DFT results

Crystal	Symmetry	experimental value	Functional	Remark	Result
monoclinic Ni5Cu2	C2/m	-	r2SCAN meta-GGA	the magnetic order is undecided	largest local moment 0.79 μB; magnetisation μ0M 0.00 T; magnitude of the spin polarisation P at the Fermi energy 0.0 %; FM stabilisation energy against the most favourable competing order 0.0 meV per magnetic atom
monoclinic Y2CoGe2	C2/m	-	r2SCAN meta-GGA	-	largest local moment 1.21 μB; magnetisation μ0M 0.06 T; magnitude of the spin polarisation P at the Fermi energy 59 %; FM stabilisation energy against the most favourable competing order 5 meV per magnetic atom
tetragonal ScCo4B4	I41/acd	-	r2SCAN meta-GGA	-	largest local moment 0.72 μB; magnetisation μ0M 0.39 T; magnitude of the spin polarisation P at the Fermi energy 73 %; FM stabilisation energy against the most favourable competing order 16 meV per magnetic atom
PbMo6S8	R-3	-	r2SCAN meta-GGA	the magnetic order is undecided	largest local moment 0.12 μB; magnetisation μ0M 0.06 T; magnitude of the spin polarisation P at the Fermi energy 11 %; FM stabilisation energy against the most favourable competing order 1 meV per magnetic atom
cubic NpAl3	Pm-3m	ordered moment = 1.3 μB (polycrystal, for Np, neutron diffraction and 237Np Mössbauer spectroscopy)	r2SCAN meta-GGA	-	largest local moment 3.54 μB; magnetisation μ0M 0.00 T; magnitude of the spin polarisation P at the Fermi energy 0.0 %; FM stabilisation energy against the most favourable competing order -125 meV per magnetic atom
tetragonal Eu2SeF2	I4/mmm	-	r2SCAN meta-GGA	the magnetic order is undecided	largest local moment 6.74 μB; magnetisation μ0M 1.63 T; FM stabilisation energy against the most favourable competing order 0.0 meV per magnetic atom
Ba2NbO4	I4/mmm	-	r2SCAN+rVV10	-	largest local moment 0.26 μB; magnetisation μ0M 0.00 T; magnitude of the spin polarisation P at the Fermi energy 0.0 %; FM stabilisation energy against the most favourable competing order -12 meV per magnetic atom
tetragonal EuScSb	I4/mmm	-	r2SCAN meta-GGA	-	largest local moment 6.98 μB; magnetisation μ0M 1.10 T; magnitude of the spin polarisation P at the Fermi energy 75 %; FM stabilisation energy against the most favourable competing order 16 meV per magnetic atom
monoclinic K4FeCrO8	Cm	-	r2SCAN+U	the magnetic order is undecided	largest local moment 1.43 μB; magnetisation μ0M 0.00 T; FM stabilisation energy against the most favourable competing order 0.0 meV per magnetic atom
tetragonal ZrVAs	I4/mmm	-	r2SCAN meta-GGA	-	largest local moment 1.15 μB; magnetisation μ0M 0.00 T; magnitude of the spin polarisation P at the Fermi energy 0.0 %; FM stabilisation energy against the most favourable competing order -34 meV per magnetic atom
tetragonal Ca2ErCuH2	P4mm	-	r2SCAN meta-GGA	4f moments left out	largest local moment 0.04 μB; magnetisation μ0M 0.03 T; magnitude of the spin polarisation P at the Fermi energy 9 %
tetragonal LaCoSi	P4/nmm	-	r2SCAN meta-GGA	-	largest local moment 0.84 μB; magnetisation μ0M 0.00 T; magnitude of the spin polarisation P at the Fermi energy 0.0 %; FM stabilisation energy against the most favourable competing order -4 meV per magnetic atom
orthorhombic Mn3Fe6Ga3Ge2	Amm2	-	r2SCAN meta-GGA	the magnetic order is undecided	largest local moment 3.56 μB; magnetisation μ0M 1.16 T; magnitude of the spin polarisation P at the Fermi energy 1 %; FM stabilisation energy against the most favourable competing order -3 meV per magnetic atom
cubic Co15Ir8B6	Fm-3m	-	r2SCAN meta-GGA	-	largest local moment 2.25 μB; magnetisation μ0M 1.04 T; magnitude of the spin polarisation P at the Fermi energy 31 %; FM stabilisation energy against the most favourable competing order 27 meV per magnetic atom
tetragonal KMnO3	P4mm	-	r2SCAN+U	the magnetic order is undecided	largest local moment 2.08 μB; magnetisation μ0M 0.49 T; magnitude of the spin polarisation P at the Fermi energy 13 %; FM stabilisation energy against the most favourable competing order 0.0 meV per magnetic atom
MgNi3B	Pm-3m	-	r2SCAN meta-GGA	-	largest local moment 0.17 μB; magnetisation μ0M 0.11 T; magnitude of the spin polarisation P at the Fermi energy 5 %; FM stabilisation energy against the most favourable competing order 2.4 meV per magnetic atom